DFT results

With r2SCAN+D3, we obtain for LaB6 in Pm-3m, No. 221 a volume per atom of 10 A^3/atom. When it is measured, the volume is 10.26 Å³/atom (diffraction).